First-principles data

- indium manganese gallium oxide (InMn2GaO6) (space group R3, #146), Cl replacing O (Cl_O) (3-fold site), 1 of 24 replaced: PBE0-1/3 calculated widest gap near the Fermi level 2.872 eV, calculated gap between filled and empty levels 2.872 eV, net spin moment of the cell 33 μB, largest spin moment on one atom 4.366 μB
- indium aluminum antimonide (In5Al2Sb7) (space group Cm, #8), Ga replacing Al (Ga_Al) (site 1 of 2), 1 of 6 replaced: r²SCANh calculated widest gap near the Fermi level 0.773 eV, calculated gap between filled and empty levels 0.773 eV
- reidite (zirconium(IV) silicate) (space group I41/a, #88), Cu replacing Zr (Cu_Zr), 1 of 8 replaced: HSE06 hybrid DFT calculated widest gap near the Fermi level 3.744 eV, calculated gap between filled and empty levels 0.133 eV, net spin moment of the cell 3 μB, largest spin moment on one atom 1.000 μB; vs measured: undoped ZrSiO4 (amorphous): band gap = 6.0 eV
- Sc2HfSiO7 (space group Cm, #8), Se replacing O (Se_O) (site 3 of 5), doped with 14.3% selenium: DFT (PBEsol) calculated widest gap near the Fermi level 3.103 eV, calculated gap between filled and empty levels 3.103 eV
- barium lanthanum ruthenium oxide (Ba2LaRuO6) (space group R-3, #148): mTASK (remark: not the ground state) calculated widest gap near the Fermi level 1.573 eV, calculated gap between filled and empty levels 1.573 eV
- wadsleyite (dimagnesium silicate): PBEsol+U calculated widest gap near the Fermi level 4.719 eV, calculated gap between filled and empty levels 4.719 eV; vs measured: Mg2SiO4 (forsterite, Pnma): band gap = 8.8 eV (298 K, approximate value)
- CuAl3P2Se2 (space group P-4m2), S substituting for P, 1 in 8: HSE06 hybrid DFT calculated widest gap near the Fermi level 1.570 eV, calculated gap between filled and empty levels 0.000 eV
- CdHg3Zn4Te8 (space group Pmm2), neutral Te vacancy (next to 1 Cd, 2 Hg and 1 Zn), 32-atom cell: r2SCAN meta-GGA calculated widest gap near the Fermi level 0.242 eV, calculated gap between filled and empty levels 0.242 eV
- orthorhombic magnesium silicon nitride (space group Pna21, #33), Co replacing Mg (Co_Mg), 1 of 8 replaced: DD-PBE0 calculated widest gap near the Fermi level 5.015 eV, calculated gap between filled and empty levels 5.015 eV, net spin moment of the cell 3 μB, largest spin moment on one atom 2.556 μB; vs measured: undoped MgSiN2 (Pna21): band gap = 5.6 eV (X-ray emission and absorption)
- cotunnite-type calcium difluoride, Na replacing Ca (Na_Ca), 1 of 8 replaced: HSE06 hybrid DFT calculated widest gap near the Fermi level 9.316 eV, calculated gap between filled and empty levels 0.339 eV, net spin moment of the cell 1 μB, largest spin moment on one atom 0.360 μB; vs measured: undoped CaF2 (Fm-3m): band gap = 12.0 eV (approximate value)
- ordered Cs0.5Rb0.5H (space group P4/mmm, #123), K replacing Cs (K_Cs), 1 of 8 replaced: DFT-LDA calculated widest gap near the Fermi level 1.866 eV, calculated gap between filled and empty levels 1.866 eV
- K4Y2Sb2Se7I (space group P1, #1), intermediate defect pair: HSE06 hybrid DFT calculated widest gap near the Fermi level 1.317 eV, calculated gap between filled and empty levels 1.317 eV
- Ge3PO4F3 (space group P1), S substituting for O (site 3 of 4), 6.25% S: r2SCAN meta-GGA calculated widest gap near the Fermi level 4.118 eV, calculated gap between filled and empty levels 4.118 eV
- AlAsSe3 (space group C2/m, #12), neutral Se vacancy defect (Vac_Se) (next to 2 As), periodic cell with 30 atoms: HSE06+D3(BJ) (remark: doubtful: the cell, or its vacuum, may be too small for this result) calculated widest gap near the Fermi level 0.401 eV, calculated gap between filled and empty levels 0.256 eV
- ilmenite zinc tin trioxide: vdW-DF3-opt2 calculated widest gap near the Fermi level 1.310 eV, calculated gap between filled and empty levels 1.310 eV; vs measured: band gap = 3.7 eV (powder, optical absorption)
- CsMg4Bi3 intermetallic (space group P4/mmm, #123), Zn replacing Mg (Zn_Mg), 1 of 16 replaced: HISS calculated widest gap near the Fermi level 1.303 eV, calculated gap between filled and empty levels 1.303 eV
- magnesium aluminium oxide (space group Cmcm, #63), S replacing O (S_O) (next to 4 Al), doped with 6.25% sulfur: HSE06 hybrid DFT calculated widest gap near the Fermi level 5.455 eV, calculated gap between filled and empty levels 5.455 eV
- CdHg2STe2 (space group Cm), Zn substituting for Cd, 1 in 6: HSE06 hybrid DFT calculated widest gap near the Fermi level 0.626 eV, calculated gap between filled and empty levels 0.626 eV
- ZnIn6SiN8 (space group P-42m): HSE06 hybrid DFT calculated widest gap near the Fermi level 0.938 eV, calculated gap between filled and empty levels 0.938 eV
- 2H-carborundum (space group P63mc, #186), Pd replacing Si (Pd_Si), 1 of 24 replaced: RS-DDH calculated widest gap near the Fermi level 1.247 eV, calculated gap between filled and empty levels 1.201 eV, net spin moment of the cell 2 μB, largest spin moment on one atom 0.593 μB; vs measured: undoped SiC (2H, P63mc): band gap = 3.33 eV (indirect, exciton gap)
- barium metavanadate (space group C2/m, #12): CAM-B3LYP calculated widest gap near the Fermi level 7.686 eV, calculated gap between filled and empty levels 7.686 eV
- zinc monoxide, Se replacing O (Se_O), 1 of 24 replaced: PBEsol0 calculated widest gap near the Fermi level 2.818 eV, calculated gap between filled and empty levels 2.818 eV; vs measured: undoped ZnO (P63mc): band gap = 3.2 eV (300 K)
- francium copper sulfide (FrCu3S2) (space group P-3m1, #164), neutral S interstitial (S_i), periodic cell with 36 atoms: DFT (PBEsol) calculated widest gap near the Fermi level 1.435 eV, calculated gap between filled and empty levels 0.017 eV
- orthorhombic magnesium germanium nitride (space group Pna21, #33), Pd replacing Ge (Pd_Ge), 1 of 8 replaced: HSE06 hybrid DFT (remark: doubtful) calculated widest gap near the Fermi level 1.465 eV; vs measured: MgGeN2 (Pna21): band gap = 4.28 eV (film, optical transmittance)
- Mn2GeI6, neutral Mn-on-Ge antisite (Mn_Ge) in a sheet, periodic cell with 36 atoms: HSEsol (remark: not the ground state) calculated widest gap near the Fermi level 3.572 eV, calculated gap between filled and empty levels 3.572 eV, net spin moment of the cell 45 μB, largest spin moment on one atom 4.551 μB
- AgNO3 (space group P21212), Cd substituting for Ag, 1 in 8: DFT (PBEsol) calculated widest gap near the Fermi level 1.657 eV, calculated gap between filled and empty levels 0.000 eV
- Na2TiTeO6 (space group R3, #146): MS-PBEl calculated widest gap near the Fermi level 3.159 eV, calculated gap between filled and empty levels 3.159 eV
- pyrite-type GeN2 (space group Pa-3, #205), Mg replacing Ge (Mg_Ge), doped with 12.5% magnesium: HSE06 hybrid DFT calculated widest gap near the Fermi level 3.147 eV, calculated gap between filled and empty levels 0.000 eV
- GaAl5N5P (space group R3), Ge substituting for Al (site 1 of 3), 1 in 10: HSE06 hybrid DFT calculated widest gap near the Fermi level 1.815 eV, calculated gap between filled and empty levels 0.098 eV, net spin moment of the cell 0.994 μB, largest spin moment on one atom 0.221 μB
- natrochalcite-type NaH3Co2Mo2O10, Cu replacing Co (Cu_Co), 1 of 4 replaced: DFT (PBEsol) (remark: doubtful: the cell isn't fully relaxed) calculated widest gap near the Fermi level 0.568 eV, calculated gap between filled and empty levels 0.000 eV
- magnesium titanium tantalum oxide (MgTiTa2O8) (space group C2, #5): DFT-LDA calculated widest gap near the Fermi level 2.863 eV, calculated gap between filled and empty levels 2.863 eV
- ordered Mg0.75Zn0.25O (space group C2/c, #15), neutral Zn-on-Mg antisite (Zn_Mg) (site 2 of 2), periodic cell with 32 atoms: HSE06 hybrid DFT calculated widest gap near the Fermi level 4.801 eV, calculated gap between filled and empty levels 4.801 eV